According to revTPSS, orthorhombic yttrium chromite (biaxial ε<sub>∥</sub> = -1%, (100) plane) (remark: not the ground state) has a theoretical E<sub>g</sub> of 1.45 eV.
At the WC level, B2AsSb (P-4m2) (+2% biaxial strain in the (001) plane, other dimensions held) (remark: without LO-TO splitting) shows a highest Γ-point phonon frequency of 641 cm-1.
At the PW91 level, Cs2CdSe2O6 (R-3m) (remark: doubtful: it includes the strain energy of another functional's geometry) shows a heat of formation of -1.27 eV per atom.
At the DFT-LDA level, Mn2As (P4/nmm) (remark: doubtful: it includes the strain energy of another functional's geometry) shows a heat of formation of -0.03 eV per atom.
According to GFN1-xTB (tight binding), ordered Sn<sub>0.125</sub>Si<sub>0.375</sub>Ge<sub>0.5</sub> (P3m1) has a mean atomic volume of 24.1 A^3/atom.
At the WC level, C<sub>4</sub>Hf<sub>2</sub>NbTa (Imma) (Imma ordered phase, 62% dissimilar pairs) shows a mean density of states in a window of roughly ±0.4 eV centred on E<sub>F</sub> of 0.279 states/eV per atom.
At the GGA-PBEsol level, Mn2O3 (R-3c) (spins alternating (10-10) planes) shows an energy relative to the FM-initialized state of 25.53 meV per Mn atom.
According to DFT-LDA, CSnTi<sub>2</sub> MAX phase has a mean density of states in a window of roughly ±0.2 eV centred on E<sub>F</sub> of 0.444 states/eV per atom.
At the PBE+U level, CoCsO<sub>8</sub>Si<sub>3</sub> (C2) shows a heat of formation of -2.77 eV per atom.
At the CHGNet 0.3.0+D3(BJ) (machine-learned potential) level, InAsO4 (P3121) (+1.6% biaxial strain in the (0001) plane) shows a mean atomic volume of 14.2 A^3/atom.
At the PET-OMAD-S (machine-learned potential) level, klockmannite CuSe (P63/mmc) (-1.2% biaxial strain in the (0001) plane) shows a strain-induced change in total energy of 3.698 meV per atom and a mean biaxial stress (tension positive) of -2.619 GPa.
At the DFT-LDA level, InSbSeTe<sub>2</sub> (P2<sub>1</sub>/m) shows a theoretical E<sub>g</sub> of 0.00 eV.
At the DFT-LDA level, GeHfN<sub>4</sub>Sn<sub>2</sub> (Cm) shows a mean atomic volume of 15.0 A^3/atom.
According to HSE, wurtzite BeO (P63mc) (+1.2% biaxial strain in the (0001) plane) has a theoretical lowest direct bandgap of 9.082 eV. Measurements on unstrained BeO (P63mc) find a band gap of 10.6 eV.
At the r²SCAN level, ScVZr<sub>2</sub> (Pmm2) shows a mean density of states in a window of roughly ±0.2 eV centred on E<sub>F</sub> of 0.855 states/eV per atom, an average Fermi velocity of 2.849 10⁵ m/s, a spin polarization near the Fermi level of -26.73 % and a maximum atom-resolved spin moment of 2.366 μ_B.
At the GGA-PBE level, GePd<sub>2</sub>Pt<sub>2</sub>Si<sub>3</sub> (Pm) shows a lattice parameter a of 5.677 Å, a b-axis lattice constant of 3.597 Å, a c-axis length of 6.110 Å, a mass density of 10.11 g/cm3, a mean nearest-neighbour distance of 2.455 Å and a β (conventional cell) of 90.32 deg.
According to GGA-PBEsol, CeLaFe₂Pb₂ (P4mm) (remark: doubtful) has a mass density of 9.377 g/cm3, a mean nearest-neighbour distance of 2.801 Å, a lattice parameter a of 4.561 Å, a c-axis length of 6.853 Å and a mean Pb-site bond distance (CN = 4) of 2.720 Å.
At the PET-MAD-S 1.6 (machine-learned potential) level, Si<sub>6</sub>Ta<sub>2</sub>Ti (C222) (uniaxially strained by -0.8% along [100]) shows a mean atomic volume of 14.0 A^3/atom.
At the SCAN level, Pb2SnHfO6 (P4mm) shows an electron effective mass m* of 0.34 mₑ.
At the MACE-MPA-0 (machine-learned potential) level, Sr3LaTaAl3O12 (Amm2) (+1.6% uniaxial strain along [100]) shows a strain-induced change in total energy of 2.043 meV per atom and a σ<sub>uniaxial</sub> (tensile > 0) of 3.388 GPa.
According to GGA-PBE, monoclinic AlGaIn₂O₆ (Cm, No. 8) (+2% biaxial strain parallel to (001)) has a longest center-to-vertex distance in the O coordination polyhedron of 2.248 Å and a lattice strain perpendicular to the (001) planes of -1.251 %.
At the DFT-LDA level, MoS<sub>2</sub>Te<sub>2</sub>V (P-6m2) shows a mean density of states in a window of roughly ±0.2 eV centred on E<sub>F</sub> of 0.639 states/eV per atom and a maximum atom-resolved spin moment of 0.000 μ_B.
At the SevenNet-l3i5 (machine-learned potential) level, Ca2HfRuO6 (C2/m) shows a G<sub>H</sub> of 61.57 GPa, an isotropic Young's modulus in the Voigt–Reuss–Hill (VRH) scheme of 164.7 GPa, a ν<sub>H</sub> of 0.337, a polycrystalline P-wave velocity of 6.426 km s⁻¹, a polycrystalline transverse sound velocity of 3.184 km s⁻¹ and a Debye temperature Θ<sub>D</sub> from the average sound velocity of 458.9 K.
At the GW (G0W0@PBE) level, CaMoO<sub>6</sub>Sr<sub>2</sub> (Fm-3m) (external pressure of 1.5 GPa) shows a theoretical lowest direct bandgap of 3.534 eV. Measurements on CaMoO6Sr2 (P21/c) at ambient pressure find a band gap of 2.7 eV (powder, diffuse reflectance).